Simulation summary

Crystal, Symmetry, System, Functional, Remark, Result, experiment
F2S3SnSr2, "Pnma, no. 62", -, HSE06, -, calculated band gap 3.21 eV, F2S3SnSr2 (orthorhombic): band gap 3.06 eV
hexagonal GaInO3, "P6_3/mmc, no. 194", -, "a calculation of effective masses (r²SCAN on HSE06's structure, without spin-orbit coupling)", -, depth of the highest opposite-spin valence state below the valence band maximum 0.00 eV, -
AgI4LaO12, "Cc, no. 9", -, r²SCAN+D4, -, minimum optical phonon frequency at q = 0 32 1/cm; frequency of the highest optical mode at the Γ point (LO–TO splitting included) 844 1/cm; lowest principal value of static εr 10.58, -
PdRb2Sb2, "Cmcm, no. 63", temperature: 300, "Boltzmann equation in PET-MAD, on a structure that the potential relaxed and DFT didn't", -, "directionally averaged lattice contribution to the thermal conductivity at 300 K (MLFF + BTE) 0.42 W/m·K; lattice thermal conductivity (LTC) along the highest-LTC direction, MLFF-based BTE, 300 K 0.53 W/m·K; lowest directional lattice thermal conductivity at 300 K from the Boltzmann transport equation with a machine-learning interatomic potential 0.36 W/m·K; MLIP-based Boltzmann-transport lattice thermal conductivity anisotropy (highest/lowest direction) at 300 K 1.47; directionally averaged lattice thermal conductivity κL of the isotopically pure crystal at 300 K from the phonon BTE with an ML potential 0.42 W/m·K; mean frequency-normalised phonon linewidth at 300 K from MLIP-based Boltzmann transport 5.8 %", -
antifluorite Rb2Se, Fm-3m, temperature: 300, r2SCAN, -, "ratio of largest to smallest principal lattice thermal conductivity at 300 K from the phonon Boltzmann equation at the r²SCAN level 1.00; Wigner coherence term as a fraction of the total lattice thermal conductivity at 300 K (r2SCAN, Boltzmann transport) 3 %; four-phonon scattering fraction for heat-carrying modes at 300 K from the Boltzmann transport equation with r2SCAN 16 %", -
Cu2Se4SnZn, "Pmm2, no. 25", temperature: 600, scattering in proportion to the density of states in r²SCAN with spin-orbit coupling, -, undoped Seebeck coefficient at 600 K (scattering rate proportional to the DOS) -83 uV/K, -
fluorite-type F2Pb, -, -, r2SCAN, without LO-TO splitting, highest-frequency Γ mode without LO–TO splitting 250 1/cm, "highest zone-centre phonon 257 cm⁻¹ (300 K, Raman scattering)"
Se2SnSr, "P2_1/m, no. 11", -, r²SCAN+rVV10, -, total magnetic moment per atom 0.00 μB/atom, -
Cl2CsRb, "Pmma, no. 51", -, HSE06, -, calculated band gap 6.58 eV, -
HgMg3Sr4, "Im-3m, no. 229", -, r2SCAN, -, heat of formation -0.16 eV/atom, -
Co3Pa3Sb4, "I-43d, no. 220", -, r2SCAN, -, ρ 11.14 g/cm^3; energy relative to competing phases -181 meV atom⁻¹; cohesive energy 5.02 eV/atom, -
HfSiTe, P4/nmm, "wavelength: 633, thickness: 10", PBEsol, -, lowest principal plasma energy 1.47 eV; ratio of the second-largest to the largest principal plasma energy 1; reflectance at 633 nm 41 %; −ε′/ε″ (633 nm) 0.00; L* colour parameter 71; CIE a* -2, -